Computed values

[DFT-r2SCAN] AlGaAs2 (space group P4/mmm): elastic tensor component C13 = 51.96 GPa, elastic tensor component C33 = 148.3 GPa, elastic tensor component C44 = 14.10 GPa, Voigt-Reuss-Hill Poisson ratio ν_VRH = 0.360
[DFT-PBEsol] CdLi₂SiSe₄ (space group I4̄, no. 82): CBM effective mass = 0.25 mₑ
[PET-OMat-S (machine-learned potential)] PdCo (space group Pm, no. 6): average volume per atom = 13.4 Å3/atom
[DFT-r2SCAN] ordered In₀.₅Ga₀.₅P (space group P3m1, no. 156): density ρ = 4.455 g/cm³, avg. NN distance r_NN = 2.414 Å, a-axis lattice constant = 4.002 Å, lattice parameter c = 6.624 Å, average distance from the P site to its 4 nearest neighbors = 2.463 Å
[SevenNet-0 (machine-learned potential)] Li6CdGa5 (space group P3m1): formation energy per atom = -0.31 eV per atom
[DFT-r2SCAN] MoZrSiGe (space group Pmmm, no. 47), at 3 GPa: D(E) averaged from about 0.2 eV below to about 0.2 eV above E_F = 0.511 states/eV per atom, average Fermi velocity = 5.850 10⁵ m/s
[DFT-r2SCAN] MnSeO4 (space group Pnma): magnetic moment per atom = 0.00 μ_B/atom
[SevenNet-0+D3(BJ) (machine-learned potential)] CrF₂ (space group P2₁/c, no. 14), +2.25% uniaxial strain along [100] (remark: doubtful: it relaxed to a cell whose proportions differ from the given one's by over 8%): average volume per atom = 13.0 Å3/atom; vs experiment: unstrained CrF2 (P21/c): volume 12.96 Å³/atom (diffraction)
[DFT-PBE] GaAlN2 (space group P3m1): average volume per atom = 11.2 Å3/atom
[MACE-MPA-0+D3(BJ) (machine-learned potential)] Nb₂LiNaSe₆ (space group R3, no. 146) (remark: doubtful: the cell is unstable against strain in DFT): elastic tensor component C44 = 2.42 GPa, Voigt-Reuss-Hill Poisson ratio ν_VRH = 0.438
[RPBE] In₅CuS₄Se₄ (space group Cmm2, no. 35), -4.5% uniaxial strain along [010]: calculated band gap = 0.27 eV; vs experiment: In5CuS4Se4 (phase not stated): band gap 1.3 eV (film, spray pyrolysis)
[DFT-r2SCAN] NbZrPb₂O₆ (space group P4/mmm, no. 123), started as P4/mmm: average volume per atom = 13.9 Å3/atom
[DFT-r2SCAN] B₂NAs (space group P4̄m2, no. 115), -0.5% biaxial strain in the (110) plane (remark: doubtful: the gap is so narrow that the bands may be crossed or inverted): calculated band gap = 0.10 eV
[PW91] Au₂PbO₄ (space group I4₁/a, no. 88) (remark: doubtful: the gap is so narrow that the bands may be inverted): m_h* (harmonic average over directions) = 2.268 mₑ
[DFT-HSE06] SnS, sheet, +0.8% uniaxial strain along a shortest lattice vector: calculated band gap = 1.88 eV
[DFT-PBE] ZnFe₃Tb₃ (space group Cmcm, no. 63): average volume per atom = 19.4 Å3/atom
[r2SCAN+rVV10] CdTeO₄ (space group F4̄3m, no. 216), at 1.5 GPa: average volume per atom = 30.3 Å3/atom
[revTPSS] Mo₃W₄N₇ (space group P6̄m2, no. 187), P-6m2 order with 7% unlike pairs (remark: doubtful: it includes the strain energy of another functional's geometry): energy difference ΔE with respect to the P6̄m2 arrangement having 21% dissimilar-atom pairs = 11.66 meV per atom
[DFT-r2SCAN] Y2HfTiO7 (space group Cm): CBM effective mass = 2.44 mₑ
[DFT-PBE] Sn₂HfGeO₈ (space group Imm2, no. 44): a-axis lattice constant = 6.713 Å, b-axis lattice constant = 6.747 Å, lattice parameter c = 6.319 Å, density ρ = 7.155 g/cm³, avg. NN distance r_NN = 1.991 Å
[DFT-PBE] Ni₂Ir₃Ru (space group P3m1, no. 156): D(E) averaged from about 0.2 eV below to about 0.2 eV above E_F = 1.278 states/eV per atom
[DFT-PBEsol] Ca₂Sr₂As₂O (space group Imm2, no. 44): lowest Γ-point phonon frequency excluding acoustic modes (imaginary reported as negative) = 69.44 cm⁻¹
[DFT (LDA)] ordered Ge₀.₅Si₀.₅O₂ (space group I4̄, no. 82): average volume per atom = 14.9 Å3/atom
[PBE+D3(BJ)] ZrHf₂S₆ (space group C2/m, no. 12), +1.5% biaxial strain in the (001) plane: longest S bond length in the first coordination shell = 2.570 Å, perpendicular strain ε_⊥ along the (001) normal = -0.603 %
[DFT-PBEsol] Ga₂Sc₃YN₆ (space group P3m1, no. 156) (remark: doubtful: the gap is so narrow that the bands may be inverted): m_h* (harmonic average over directions) = 0.500 mₑ
[PET-OMAD-S (machine-learned potential)] AlZn₂Li₂Sb (space group R3m, no. 160): average volume per atom = 18.2 Å3/atom
[SCAN] SrAl2ZrO6 (space group R32) (remark: doubtful): m_h* (harmonic average over directions) = 1.940 mₑ
[MACE-MPA-0 (machine-learned potential)] VCu₂LaBa₂O₈ (space group P4/mmm, no. 123): G_VRH = 55.27 GPa, isotropic Young's modulus in the Voigt–Reuss–Hill (VRH) scheme = 140.8 GPa, elastic tensor component C11 = 223.1 GPa, elastic tensor component C12 = 106.2 GPa, elastic tensor component C13 = 56.91 GPa, elastic tensor component C33 = 117.2 GPa
[TPSS] B2 FeCo: average volume per atom = 11.2 Å3/atom; vs experiment: volume 11.66 Å³/atom (diffraction)
[DFT-PBE] In₂MnSr (space group P4/nmm, no. 129): average volume per atom = 29.8 Å3/atom
[PBE+D3(BJ)] SnZnO2 (space group P4mm) (remark: without LO-TO splitting): highest Γ-point phonon frequency = 518 cm⁻¹
[LAK] Al₅Ni₂ (space group R3̄m, no. 166), -0.8% biaxial strain in the (0001) plane: D(E) averaged from about 0.2 eV below to about 0.2 eV above E_F = 0.328 states/eV per atom